DFT results

Sr2Y2Hf2O9 (P-3c1), site: Sr | an estimate of Ce³⁺'s light (PBEsol ΔSCF and a learned potential's force constants, scaled to measurement) | estimated Ce³⁺ 5d→4f emission energy: 1.96 eV
lanthanum oxyorthosilicate (La2SiO5) (P2_1/c) | an estimate of Ce³⁺'s light (PBEsol ΔSCF and a learned potential's force constants, scaled to measurement) | estimated Ce³⁺ 5d→4f emission energy: 3.42 eV
double perovskite Ba2CaTeO6 | an estimate of Ce³⁺'s light (r2SCAN+U ΔSCF and a learned potential's force constants, scaled to measurement) | estimated Ce³⁺ 5d→4f emission energy: 3.11 eV
La2Si3O9 (P-1) | an estimate of Ce³⁺'s light (r2SCAN+U ΔSCF and a learned potential's force constants, scaled to measurement) | estimated Ce³⁺ 5d→4f emission energy: 3.14 eV
BaMg2Si2O7 (Cmcm) | an estimate of Ce³⁺'s light (r2SCAN+U ΔSCF and a learned potential's force constants, scaled to measurement) | estimated Ce³⁺ 5d→4f emission energy: 3.96 eV
strontium hafnium oxide Sr2Hf3O8 (C2/m) | an estimate of Ce³⁺'s light (r2SCAN+U ΔSCF and a learned potential's force constants, scaled to measurement) | estimated Ce³⁺ 5d→4f emission energy: 3.33 eV
Sr2Ca(PO4)2 (R-3m) | an estimate of Ce³⁺'s light (r2SCAN+U ΔSCF and a learned potential's force constants, scaled to measurement) | estimated Ce³⁺ 5d→4f emission energy: 3.85 eV
monoclinic Rb2KYF6 | an estimate of Ce³⁺'s light (r2SCAN+U ΔSCF and a learned potential's force constants, scaled to measurement) | estimated Ce³⁺ 5d→4f emission energy: 3.52 eV
K3GdI3Cl3 (R3) | an estimate of Ce³⁺'s light (r2SCAN+U ΔSCF and a learned potential's force constants, scaled to measurement) | estimated Ce³⁺ 5d→4f emission energy: 3.39 eV
LaZn2PN4 (I-42m) | an estimate of Ce³⁺'s light (r2SCAN+U ΔSCF and a learned potential's force constants, scaled to measurement) | estimated Ce³⁺ 5d→4f emission energy: 2.72 eV
NaBa4Al2B8O18Cl3 (P4_2nm) | an estimate of Ce³⁺'s light (PBEsol ΔSCF and a learned potential's force constants, scaled to measurement) | estimated Ce³⁺ 5d→4f emission energy: 3.68 eV
Rb2CaH4 (I4/mmm) | an estimate of Ce³⁺'s light (PBEsol ΔSCF and a learned potential's force constants, scaled to measurement) | estimated Ce³⁺ 5d→4f emission energy: 1.99 eV
BaMg2Ga2N4 (P4/m) | an estimate of Ce³⁺'s light (r2SCAN+U ΔSCF and a learned potential's force constants, scaled to measurement) | estimated Ce³⁺ 5d→4f emission energy: 2.18 eV
pyrochlore yttrium hafnate | an estimate of Ce³⁺'s light (PBEsol ΔSCF and a learned potential's force constants, scaled to measurement) | estimated Ce³⁺ 5d→4f emission energy: 3.28 eV
cesium calcium hydride Cs2CaH4 (I4/mmm) | an estimate of Ce³⁺'s light (r2SCAN+U ΔSCF and a learned potential's force constants, scaled to measurement) | estimated Ce³⁺ 5d→4f emission energy: 2.01 eV
YP3O9 (Cc) | an estimate of Ce³⁺'s light (r2SCAN+U ΔSCF and a learned potential's force constants, scaled to measurement) | estimated Ce³⁺ 5d→4f emission energy: 4.04 eV
Gd(OH)S (Pnma) | an estimate of Ce³⁺'s light (r2SCAN+U ΔSCF and a learned potential's force constants, scaled to measurement) | estimated Ce³⁺ 5d→4f emission energy: 2.58 eV
gadolinium oxyorthosilicate (Gd2SiO5) (Pnma) | an estimate of Ce³⁺'s light (PBEsol ΔSCF and a learned potential's force constants, scaled to measurement) | estimated Ce³⁺ 5d→4f emission energy: 3.07 eV
xenotime-type lutetium phosphate | an estimate of Ce³⁺'s light (r2SCAN+U ΔSCF and a learned potential's force constants, scaled to measurement) | estimated Ce³⁺ 5d→4f emission energy: 3.81 eV
GdGaF6 (R-3) | an estimate of Ce³⁺'s light (r2SCAN+U ΔSCF and a learned potential's force constants, scaled to measurement) | estimated Ce³⁺ 5d→4f emission energy: 4.34 eV
NaSrCaSi4O10F (P-1), site: Sr | an estimate of Ce³⁺'s light (r2SCAN+U ΔSCF and a learned potential's force constants, scaled to measurement) | estimated Ce³⁺ 5d→4f emission energy: 3.48 eV
LiSr2O2Cl (R-3m) | an estimate of Ce³⁺'s light (PBEsol ΔSCF and a learned potential's force constants, scaled to measurement) | estimated Ce³⁺ 5d→4f emission energy: 1.96 eV
GdB2O4(OH) (P2_1/c) | an estimate of Ce³⁺'s light (r2SCAN+U ΔSCF and a learned potential's force constants, scaled to measurement) | estimated Ce³⁺ 5d→4f emission energy: 3.32 eV
barium aluminum selenide BaAl2Se4 (Cccm) | an estimate of Ce³⁺'s light (r2SCAN+U ΔSCF and a learned potential's force constants, scaled to measurement) | estimated Ce³⁺ 5d→4f emission energy: 3.08 eV